Simulation summary

formula	symmetry	case	method	remark	result	experiment
Fe2CaSiC(110) surface	#63	-	r2SCAN	-	E_vac − EF 2.69 eV	-
Pt4CoCu4La16Ba7O40	#1	-	HSE06	-	mean atomic volume 15.5 Å³ per atom	-
AlTe	P-3m1	-	r2SCAN+rVV10	-	mean atomic volume 31.4 Å³ per atom	-
Sn4RuMn	#97	-	r2SCAN	-	density 8.73 g/cc; decomposition energy ΔEd (compound minus competing phases) 39 meV/atom; E_coh per atom 3.80 eV per atom; DOS at the Fermi level 0.42 per eV per atom	-
Tm2GeI2	#166	-	r2SCAN+rVV10	-	mean atomic volume 31.1 Å³ per atom	-
TlNb8Ta7C16(001) surface	#2	-	r2SCAN	-	surface energy 1.23 J m⁻²	-
Bi2Sr2Te5	#164	-	rev-vdW-DF2	-	magnetic moment 0.00 μB per atom	-
Bi3Pd2Sr3(170) surface	#63	-	r2SCAN	-	surface energy 0.57 J m⁻²	-
PbCa17Sr9O27(11-20) surface	#160	-	r2SCAN	perhaps lowered by a distortion	surface energy 0.94 J m⁻²	-
Sm2GeB2O8	Pbcn	(100) surface	r2SCAN	4f levels left out	ionization energy 6.96 eV	-
Sb3AsTe6	R3m	-	HSE06	-	computed minimum direct band gap 0.60 eV; computed band gap including spin-orbit coupling 0.25 eV	-
In2SbP	I-42d	-	r2SCAN+rVV10	-	mean atomic volume 29.7 Å³ per atom	-
La5Ge3(11-22) surface	#193	-	PBEsol	-	E_vac − EF 3.10 eV	-
Sr2Te	R-3m	-	vdW-DF3-opt2	-	density 3.83 g/cc; decomposition energy ΔEd (compound minus competing phases) 121 meV/atom; DOS at the Fermi level 0.46 per eV per atom	-
VBaN2	#64	-	r2SCAN	-	high-frequency dielectric constant ε∞ (r2SCAN) 13.63	-
Sn4Ga7InMg4N16	#82	-	r2SCANh	-	magnetic moment 0.00 μB per atom	-
Co4RbSb12	#204	-	r2SCAN+rVV10	-	mean atomic volume 22.4 Å³ per atom	-
Ta3Bi7O18	#12	Ti substituting for Bi	the study of a defect (r2SCAN, against HSE06's band edges)	-	mid-gap defect formation energy in the most favourable chemical-potential limit 0.70 eV	-
Ru2B3	#194	temperature: 1600	PET-MAD	-	difference between the highest and lowest coefficients of linear thermal expansion along the lattice axes over 300–1600 K, from molecular dynamics with a universal machine-learning interatomic potential 4.7 ×10⁻⁶ K⁻¹	-
yttrium pentaphosphide(10-1) surface	#11	-	RPBE	-	DFT-RPBE adsorption energy E_ads of H 0.22 eV	-
perovskite gadolinium chromite	-	-	r2SCAN	-	mean atomic volume 11.2 Å³ per atom	volume 11.13 Å³/atom (diffraction)
SnSc5(131) surface	#65	-	r2SCAN	-	surface energy 1.16 J m⁻²	-
HgCaO2	#166	neutral vacant O site	r2SCAN with the RPA's correction	-	oxygen vacancy energy E_vac with the random-phase approximation (RPA) correction 2.74 eV	-
ZrPu6O12	#148	-	r2SCAN	-	mean atomic volume 14.7 Å³ per atom	-
delafossite-type NbCuN2	-	-	r2SCAN	-	density 6.18 g/cc; decomposition energy ΔEd (compound minus competing phases) 137 meV/atom; E_coh per atom 5.56 eV per atom	-
Ti6PtSn	Pm-3	-	r2SCAN	-	heat of formation -0.49 eV per atom	-
V2MnSrNa2O8	#14	Se at an interstitial site	r2SCAN+U	-	binding energy Eb of one inserted Se atom -2.69 eV; ΔV_rel(Se_i) 33.3 Å3; total magnetic moment of the cell with one extra Se atom relative to the pristine cell 0.00 μ_B	-
MgCa3O(100) surface	#221	-	r2SCAN	-	molecular NH3 adsorption energy (DFT, r2SCAN) -0.62 eV	-
MoLa2O6	#121	-	HSE06	-	computed minimum direct band gap 5.12 eV	band gap 3.65 eV (powder, absorption edge from reflection spectrum)
Fe5Pd7	P4/mmm	-	PBEsol	-	shear modulus of elasticity 85 GPa; elastic modulus 224 GPa	-
ZnBe4Ni5(001) surface	#123	-	PET-MAD, on structures that it relaxed and DFT didn't	on (001), nearest to Ni	MLIP activation barrier Ea for H2 dissociation from the gas phase at MLIP-optimized geometries 0.48 eV; transition-state energy for H2 dissociation (MLIP energies and geometries) 0.48 eV	-
nickel tantalate	#136	-	r2SCAN+rVV10	-	magnetic moment 0.00 μB per atom	-